Q: What does r²SCAN give for modified spinel Mg2SiO4 (pressurized to 10 GPa)?
A: The volume is 9.1 Å³/atom.
As measured, Mg2SiO4 (Imma) at ambient pressure has a volume of 9.61 Å³/atom (diffraction).

Task: estimate the r²SCAN result for Ba2FeCu3Ga10 (space group Cm, No. 8) (pressurized to 10 GPa).
Answer: volume 16.6 Å³/atom

Task: estimate the r²SCAN+rVV10 result for Zr2SnS2Se4 (space group P3m1, No. 156).
Answer: volume 24.8 Å³/atom

Task: estimate the PET-MAD-S 1.6 (machine-learned potential) result for PbMgZn2Te4 (space group P3m1).
Answer: volume 33.7 Å³/atom

Q: What does MEAM (force field) give for zinc-blende SiC ((111) biaxial strain, ε = +2%)?
A: The volume is 10.6 Å³/atom.
In the lab, unstrained SiC (F-43m) shows a volume of 10.35 Å³/atom (diffraction).

Task: estimate the LDA result for beta-Al2TiO5 (space group Cmcm).
Answer: volume 9.9 Å³/atom

Q: What does MS0 give for SrFe2Se6 (space group P-31m, No. 162) (pressurized to 0.5 GPa) (remark: doubtful)?
A: The volume is 23.6 Å³/atom.

Task: estimate the r²SCAN result for AgCO3 (space group R-3c, No. 167).
Answer: volume 11.4 Å³/atom